Relaxed structures from a DFT study of Ga on C's site in SiC (F-43m)

They can include metastable forms and reference structures, such as a clean host or a free molecule. Learned potentials proposed many of the starting structures, and made any amorphous part.

A periodic cell (C35GaSi36, charge +5), relaxed in r2SCAN with forces of up to 0.18 eV/Å left:
72
Lattice="0 -4.3567 8.7134 8.7134 0 4.3567 -4.3567 8.7134 0" pbc="T T T"
Ga 1.104 1.096 1.102
C -1.103 3.285 1.068
Si -2.234 4.398 2.202
Si 0.039 6.489 2.19
Si 2.451 -0.27 2.45
Si -0.283 2.46 2.453
C 1.069 -1.103 3.283
C -1.103 1.078 3.285
C 3.285 1.109 3.283
C 1.112 3.283 3.281
C -1.09 5.444 3.272
C 3.266 5.434 3.263
C 1.091 7.619 3.265
Si 2.147 6.483 4.333
Si 0.001 0.007 4.394
Si 4.406 -0.012 4.395
Si 2.181 2.182 4.391
Si 6.503 2.179 4.356
Si 4.352 4.342 4.353
Si -0.021 4.384 4.405
Si -2.166 6.495 4.406
C 3.273 -1.088 5.447
C 1.078 1.104 5.445
C 3.269 3.267 5.445
C -3.278 5.438 5.45
C 5.433 5.447 5.436
C 5.45 1.101 5.455
C -1.095 3.27 5.457
C 1.107 5.438 5.451
C 3.254 7.613 5.458
Si -0.004 -2.178 6.502
Si 6.514 0.011 6.53
Si 2.201 0.056 6.494
Si 4.354 2.192 6.534
Si 2.193 4.347 6.545
Si -2.191 4.359 6.515
Si 4.352 6.504 6.533
Si 0.055 6.557 6.505
Si -0.004 2.186 6.55
C 1.066 -1.071 7.608
C 5.456 -1.083 7.622
C -1.092 1.09 7.625
C 3.271 1.093 7.623
C -3.256 3.252 7.611
C 1.089 3.27 7.622
C 5.441 3.27 7.63
C -1.075 5.434 7.609
C 3.268 5.448 7.623
Si 2.453 -1.894 8.431
Si 6.55 -2.174 8.707
Si 0 0.036 8.713
Si 4.397 0.039 8.684
Si -2.185 2.143 8.714
Si 2.177 2.184 8.7
Si 0.036 4.359 8.709
Si 4.341 4.359 8.71
Si 6.489 2.208 8.762
C 5.447 -3.257 9.789
C 3.281 -1.077 9.825
C 7.623 -1.086 9.801
C 1.097 1.086 9.792
C 5.45 1.081 9.82
C -1.075 3.253 9.78
C 3.264 3.263 9.797
Si 4.324 2.133 10.846
Si 2.142 4.338 10.84
Si 4.396 -2.18 10.889
Si 2.173 0.02 10.881
Si 6.543 -0.009 10.904
C 7.604 -3.246 11.961
C 5.446 -1.091 11.981
Si 4.09 4.1 12.802
